compound	symmetry	case	method	remark	result	measured
C3Si2	Imma	-	optB88-vdW	doubtful: it includes the strain energy of another functional's geometry	ΔH_f 0.54 eV/atom	-
lutetium aluminum oxide Lu3AlO6	R3	P = 9 GPa	PBE0@PBE	-	calculated E_gap 7.33 eV	-
C14 Co2Ta	P6_3/mmc	biaxially strained by -0.5% in the (0001) plane	DFT (PBEsol)	-	cell volume per atom 12.2 Å³/atom	unstrained Co2Ta (Fd-3m): volume = 12.59 Å³/atom (diffraction)
σ-AlTa2	-	biaxially strained by +3.6% in the (110) plane	hybrid DFT (HSE06)	-	density of states within about 0.4 eV of the Fermi energy 0.447 states/eV per atom	-
As5BGa3In	R3m	-	PET-MAD-S 1.6 (machine-learned potential)	-	lowest zone-center optical phonon frequency (negative if imaginary) 39.78 1/cm	-
Br2INa	R-3m	-	PET-OMat-S (machine-learned potential)	without LO-TO splitting	highest optical phonon frequency at Γ 160 1/cm	-
FeRh4AuGa2	P4/mmm	-	DFT (PBEsol)	-	net spin moment 0.52 μB/atom	-
F3Sb	Ama2	-	evGW0@PBEsol	-	strong-absorption onset (α = 10 μm⁻¹) 7.608 eV; imaginary refractive index (589 nm) 0.000	-
CdS4Te2Zn5	R3	-	r²SCAN-L	-	average electron effective mass 0.17 m0	-
Ni-Ag-Cu-In compound NiAg2CuIn2	P3m1	-	DFT (PBEsol)	-	cell volume per atom 16.1 Å³/atom	-
zinc silicide Zn2Si	Fm-3m	-	DFT (PBEsol)	-	lowest zone-center optical phonon frequency (negative if imaginary) 137.7 1/cm	-
S2Se6V3W	P3m1	-	r²SCAN+rVV10	-	net spin moment 0.24 μB/atom	-